* Cs2Ge3Se8Zn (space group P212121, #19): MS2 formation energy -0.70 eV per atom
* Ag7AsS6 (space group P213): vdW-DF2 computed least direct gap 0.26 eV
* cubic disodium sulfide: HSE06 computed least direct gap 3.47 eV
* Sr3Cr2O8 (space group R-3m): RPBE spin moment of Cr 0.74 μB
* rhombohedral bismuth triselenide: revPBE+D3 formation energy -0.41 eV per atom [experimental value: formation enthalpy = -139 kJ/mol (at 298 K, by electromotive force measurements)]
* CMgNi3 (space group Pm-3m, #221): PBE0 net magnetic moment 0.07 μB per atom
* tetragonal cesium superoxide: PBE0 volume 24.4 Å³ per atom [experimental value: volume = 24.55 Å³/atom (diffraction)]
* pyrite FeS2 (space group Pa-3): PBEsol formation energy -0.70 eV per atom [experimental value: formation enthalpy = -178.2 kJ/mol, or -0.6156 eV/atom (pyrite, 298.15 K)]
* MgIn2S4 (space group Imma): revPBE formation energy -0.77 eV per atom
* indium(III) antimonide: BEEF-vdW lattice constant a 6.696 Å [experimental value: a = 6.479 Å (298 K)]
* half-Heusler NiSbTi: MS2 lattice constant a 5.889 Å [experimental value: a = 5.878 Å (diffraction)]
* rocksalt ytterbium monosulfide (space group Fm-3m, #225): PBEsol volume 20.4 Å³ per atom [experimental value: volume = 22.87 Å³/atom (diffraction)]
* rocksalt lanthanum monotelluride (space group Fm-3m, #225): revPBE formation energy -1.58 eV per atom [experimental value: formation enthalpy = -279.2 kJ/mol, or -1.447 eV/atom (298 K, Knudsen effusion mass spectrometry)]
* Y3Ga5O12 (space group Ia-3d): r²SCAN elastic constant C33 288 GPa, elastic constant C44 93.9 GPa, elastic constant C66 93.9 GPa [experimental value: C44 = 95.5 GPa (garnet, single crystal, 300 K)]
* silver tungsten oxide (space group Pnn2, #34): r²SCAN formation energy -1.38 eV per atom [experimental value: Ag2WO4 (phase not stated): formation enthalpy = -221.2 kcal/mol (298 K)]
* orthoferrite TmFeO3, lattice parameters and atomic positions from r2SCAN+D3: HSE06 (remark: on the structure from r²SCAN+D3, of the electrons alone, at long wavelengths) refractive index 2.22, birefringence 0.0601
* NaO6Si2V (space group C2/c, #15): HSE06+D3 computed band gap 3.36 eV
* C2CeNi (space group Amm2, #38): r2SCAN+D3 spin moment of Ce 0.74 μB [experimental value: ordered moment = 0.25 μB (orthorhombic C2CeNi type, for Ce, neutron diffraction)]
* BaMnO3 (space group P63mc): PBEsol volume 13.1 Å³ per atom [experimental value: BaMnO3 (P63/mmc): volume = 13.03 Å³/atom (diffraction)]
* cubic Laves phase cerium dialuminide: r2SCAN+D4 lattice constant a 7.957 Å [experimental value: a = 8.06 Å (C15 (Cu2Mg type), diffraction)]
* zinc phosphorus trisulfide (space group C2/m, #12), at the r2SCAN+rVV10 geometry: DD-RSH-CAM with spin-orbit coupling computed band gap 3.71 eV [experimental value: band gap = 3.5 eV]
* chalcopyrite copper aluminium diselenide: OFR2 formation energy -0.67 eV per atom
* Pd2ZrGa (space group Fm-3m): r²SCAN volume 16.5 Å³ per atom
* Ba2S4Zr (space group I4/mmm, #139): LAK volume 28.8 Å³ per atom
* cadmium telluromolybdate (space group P-421m, #113): RPBE (remark: it relaxed far from the starting structure) volume 17.3 Å³ per atom [experimental value: volume = 14.05 Å³/atom (diffraction)]
* pyrochlore-type lanthanum zirconate: SCAN volume 14.3 Å³ per atom [experimental value: volume = 14.35 Å³/atom (diffraction)]
* BiTaO4 (space group Pnna): r²SCAN electronic permittivity 5.33
* mercuric sulfate (space group Pmn21, #31): SCAN formation energy -1.13 eV per atom [experimental value: formation enthalpy = -704.17 kJ/mol (298 K)]
* indium(III) bromide (space group C2/m, #12): PBE+D3 lattice constant a 6.771 Å, lattice constant b 11.721 Å, lattice constant c 6.726 Å, cell angle β 109.05 degrees [experimental value: a = 6.646, b = 11.641, c = 6.633 Å (diffraction, on the paper's own axes)]
* α-cerium dicarbide: vdW-DF3-opt2 lattice constant a 3.740 Å, lattice constant c 6.299 Å [experimental value: a = 3.881, c = 6.487 Å (C11_a)]
* Al2Fe3O12Si3 (space group Ia-3d, #230): vdW-DF-cx volume 9.6 Å³ per atom [experimental value: volume = 9.57 Å³/atom (293 K, diffraction)]
* honeycomb lithium iridate: PBEsol (remark: in its own antiferromagnetic order) net magnetic moment 0.00 μB per atom